With LDA, we obtain for C₂₆H₁₂Br₄GaS₁₄ [P2₁/m] (+1.6% biaxial strain in the (001) plane, other dimensions held) an electronic density of states near the Fermi level (within about 0.4 eV) of 0.059 states/eV per atom.
With vdW-DF2, we obtain for CoF₆Mn [R3̄] (remark: not the ground state) a single-crystal elastic constant C44 of 49.02 GPa, a max. atomic spin moment ms of 2.779 μB, a Poisson's ratio (Voigt–Reuss–Hill average) of 0.155, an isotropic aggregate VP of 4.530 km s⁻¹, a polycrystalline transverse sound velocity of 2.895 km s⁻¹ and a θD from elastic constants of 408.9 K.
Calculations on face-centered cubic silver (+1.5% biaxial strain in the (110) plane) with r²SCAN yield an electronic density of states near the Fermi level (within about 0.2 eV) of 0.260 states/eV per atom, a mean Fermi velocity ⟨vF⟩ of 14.66 10⁵ m/s, a strain energy of 3.270 meV atom⁻¹ and an average in-plane stress (tensile positive) of 2.235 GPa.
With LDA, we obtain for antiperovskite CuFe₃N a total magnetic moment per atom of 0.77 μ_B/atom.
With rVV10, we obtain for C₆FeN₆Pb₂ [P3̄] a formation energy of 0.08 eV per atom.
Calculations on Al₂Mo₃N₂Nb [P3m1] with r²SCAN yield a formation energy of -0.41 eV per atom.
With PET-OMAD-S (machine-learned potential), we obtain for Be₃CdMg₃S₇ [R3m] a formation energy of -1.06 eV per atom.
Calculations on CaO₆Pb₂Ru [R3̄] (+4.5% uniaxial strain along [1-100]) with HSE06 yield a calculated band gap of 0.00 eV.
With r²SCAN, we obtain for C₁₂H₁₄N₄O₂ [P2₁/c] (at 1.5 GPa) a calculated band gap of 3.34 eV.
With PBEsol, we obtain for Al₂OTi₆ [Fm3̄m] a lowest Γ-point phonon frequency excluding acoustic modes (imaginary reported as negative) of 170.9 cm-1.
Calculations on In₄IrSc₅ [P4/mmm] (+1% biaxial strain in the (001) plane) with SCAN+rVV10 yield an electronic density of states near the Fermi level (within about 0.2 eV) of 0.704 states/eV per atom.
With PBEsol, we obtain for GaMnNiPd [I4̄m2] (+2% biaxial strain in the (001) plane) a total magnetic moment per atom of 1.02 μ_B/atom.
Calculations on AsCrOSi [Pmmn] (spins parallel) with LDA yield a V/N of 15.4 Å3/atom.
Calculations on IrSiV [P6̄2m] with PBEsol yield a total magnetic moment per atom of 0.36 μ_B/atom.
In the lab, unstrained CuFeO2 (C2/m) shows an ordered moment of 4.17 μB (for Fe, 4 K, neutron powder diffraction). With PBEsol, we obtain for cuprous ferrite (CuFeO₂) [C2/m] (+1.2% biaxial strain in the (001) plane) an electronic density of states near the Fermi level (within about 0.4 eV) of 0.641 states/eV per atom, a max. atomic spin moment ms of 3.558 μB, a strain energy of 0.880 meV atom⁻¹ and an average in-plane stress (tensile positive) of 1.674 GPa.
Calculations on AsCl₄Rb [C2] with PBEsol yield a density of 2.622 g cm⁻³, an average nearest-neighbor distance of 2.487 Å, a unit-cell edge length a of 10.07 Å, a lattice parameter b of 5.348 Å, a lattice constant c of 7.777 Å and a conventional unit cell angle β of 114.0 degrees.
Calculations on NaO₅PTi [C2/c] (on the lattice of NaZrPO5) with r²SCAN yield a calculated smallest direct gap of 2.822 eV.
Calculations on Al₂C₆Cl₁₀N₂S₄ [P1̄] (at 2 GPa) with BEEF-vdW yield a direction-averaged hole mass mh (harmonic mean) of 3.373 m_e.
Calculations on a sheet of titanium trichloride (TiCl₃) (+2% uniaxial strain along a shortest lattice vector) with r²SCAN yield a CBM depth below vacuum of 5.23 eV.
With LDA, we obtain for Ag₃HfNaTe₄ [P4̄3m] (+1.6% uniaxial strain along [001]) a direction-averaged hole mass mh (harmonic mean) of 0.526 m_e.
Calculations on TaPd6Zn [P4/mmm] (at 6 GPa) with PBEsol yield a V/N of 14.2 Å3/atom.
Calculations on ordered Ta₀.₂Nb₀.₈N [R3̄m] (at 3 GPa) with r²SCAN yield a unit-cell edge length a of 3.111 Å, a lattice constant c of 38.06 Å, a density of 9.723 g cm⁻³, an average nearest-neighbor distance of 2.189 Å, a minimum distance from Ta to its nearest neighbors of 2.169 Å and a d_max from Ta to its first coordination shell of 2.169 Å.
With PET-OMat-S (machine-learned potential), we obtain for Mg2Hf2Sc [I4/mmm] a VRH shear modulus G of 32.84 GPa, a Hill Young's modulus EH of 84.33 GPa, a single-crystal elastic constant C11 of 106.5 GPa, a single-crystal elastic constant C12 of 38.59 GPa, a single-crystal elastic constant C13 of 50.87 GPa and a single-crystal elastic constant C33 of 91.97 GPa.
With optB86b-vdW, we obtain for Al₃Co₃Si [R3̄m] a calculated band gap of 0.00 eV.